Simulation summary

| formula | symmetry | theory | result | measured |
|---|---|---|---|---|
| Sr2H2ClBr | P4mm | PET-OMAD-S (machine-learned potential) | C44 24.96 GPa; ν_VRH 0.261; polycrystalline longitudinal sound velocity 4.005 km/s; polycrystalline shear wave velocity 2.276 km/s; θ_D^el 278.1 K | - |
| In2BP3 | P3m1, #156 | MACE-MPA-0 (machine-learned potential) | C44 21.76 GPa; ν_VRH 0.371; theoretical Vickers hardness (H_v, empirical model) 3.043 GPa; polycrystalline longitudinal sound velocity 4.802 km/s; polycrystalline shear wave velocity 2.173 km/s; θ_D^el 261.9 K | - |
| Ag | Fm-3m | PBE | C44 41.46 GPa; ν_VRH 0.363; polycrystalline longitudinal sound velocity 3.561 km/s; polycrystalline shear wave velocity 1.651 km/s; θ_D^el 212.0 K | C44 = 45.4 GPa (fcc, single crystal, 298 K, adiabatic), Poisson's ratio = 0.367 (fcc), longitudinal speed of sound = 3.65 km/s (isotropic), transverse speed of sound = 1.59 km/s (polycrystal, 293 K), Debye temperature = 225 K (fcc, bulk value) |
| CuAl5 | R-3c, #167 | PET-OMat-S (machine-learned potential) | C44 4.75 GPa | - |
| Cs2ZrWCl6 | P-3m1 | PET-MAD-S 1.6 (machine-learned potential) | C44 17.70 GPa; ν_VRH 0.261; polycrystalline longitudinal sound velocity 3.022 km/s; polycrystalline shear wave velocity 1.718 km/s; θ_D^el 188.5 K | - |
| HfTa2Nb2C5 | R-3m, #166 | PET-MAD-S 1.6 (machine-learned potential) | C44 203.5 GPa | - |
| MoNbCN | P3m1, #156 | PET-OMAD-S (machine-learned potential) | C44 193.6 GPa | - |
| CuMgSe2 | R3m, #160 | PET-OMat-S (machine-learned potential) | C44 5.83 GPa; ν_VRH 0.409; polycrystalline longitudinal sound velocity 3.909 km/s; polycrystalline shear wave velocity 1.531 km/s; θ_D^el 179.7 K | - |
| WRu3O8 | R-3, #148 | MACE-MPA-0 (machine-learned potential) | C44 123.0 GPa; ν_VRH 0.315; polycrystalline longitudinal sound velocity 7.065 km/s; polycrystalline shear wave velocity 3.671 km/s; θ_D^el 563.0 K | - |
| Li2PbTa2O7 | I4/mmm, #139 | SevenNet-0 (machine-learned potential) | C44 69.33 GPa; ν_VRH 0.240; polycrystalline longitudinal sound velocity 5.063 km/s; polycrystalline shear wave velocity 2.960 km/s; θ_D^el 423.1 K | - |
| Sc3InN4 | R-3m, #166 | SevenNet-0 (machine-learned potential) | C44 78.39 GPa; ν_VRH 0.286; polycrystalline longitudinal sound velocity 7.388 km/s; polycrystalline shear wave velocity 4.046 km/s; θ_D^el 590.5 K | - |
| Zn2SSe | P3m1, #156 | MACE-MPA-0 (machine-learned potential) | C44 25.39 GPa | - |
| ScNbInC | P-6m2, #187 | PET-OMat-S (machine-learned potential) | C44 57.34 GPa | - |
| NaHgP | P4/nmm, #129 | PBE | C44 11.07 GPa; ν_VRH 0.340; polycrystalline longitudinal sound velocity 3.104 km/s; polycrystalline shear wave velocity 1.529 km/s; θ_D^el 181.0 K | - |
| purple plague (AuAl2) | Fm-3m, #225 | WC | C44 49.37 GPa; ν_VRH 0.336; polycrystalline longitudinal sound velocity 4.638 km/s; polycrystalline shear wave velocity 2.303 km/s; θ_D^el 291.7 K | Debye temperature = 297 K (CaF2 type, calorimetric, from 1.4-4.2 K heat capacity, low-temperature calorimetry) |
| rock-salt VN | - | AM05 | C44 129.3 GPa; ν_VRH 0.283; polycrystalline longitudinal sound velocity 9.457 km/s; polycrystalline shear wave velocity 5.202 km/s; θ_D^el 845.6 K | Debye temperature = 420 K (B1, calorimetric, computed per mole of metal atoms, not per mole of all atoms, low-temperature specific heat); VN (Fm-3m): C44 = 133 GPa (film, line-focus acoustic microscopy), Poisson's ratio = 0.256 (film, VRH average of measured elastic constants) |